Computed values

Calculations on calcium metagermanate perovskite (Pnma) (-2.25% biaxial strain parallel to (100)) with DFT-PBEsol yield an average volume per atom of 10.1 Å³ per atom. In experiments on unstrained CaGeO3 (Pnma), the volume is 10.32 Å³/atom (diffraction). Calculations on tetragonal MgLaY (I4mm) with DFT-HSE06 yield a theoretical band gap of 0.00 eV.